DFT (PBE) gives GeSiN2O (space group Cc) (+0.5% biaxial strain in the (100) plane) a volume of 13.3 Å³/atom.
DFT (PBEsol) predicts that 21R-SiC (space group R3m) (-0.8% biaxial strain in the (0001) plane) has a volume of 10.2 Å³/atom. Measurements on unstrained SiC (P3m1) find a volume of 10.34 Å³/atom (diffraction).